Calculated properties

InGaAl4N6 (P3m1) | DFT (PBE) | atomic volume: 12 Å^3/atom
Cs2 F6 Mn1 (#225) | r2SCAN meta-GGA | atomic volume: 20 Å^3/atom
AgBiNCl (R3m) | DFT-LDA | atomic volume: 19 Å^3/atom
Ge6 Se1 Te5 (#8) | DFT-LDA | atomic volume: 25 Å^3/atom
Cd1 Se4 Zn3 (#25) | SevenNet-0 (machine-learned potential) | atomic volume: 25 Å^3/atom
tetragonal CuI | PET-OMat-S+D3(BJ) (machine-learned potential) | atomic volume: 25 Å^3/atom [measured: CuI (F-43m): volume = 29.08 Å³/atom (diffraction)]
Ba2 O6 Sn1 Ti1 (#123), +1% (001) biaxial strain | DFT-LDA | atomic volume: 13 Å^3/atom
Al1 O4 Sc1 Zn1 (#74) | DFT (PBEsol) | atomic volume: 11 Å^3/atom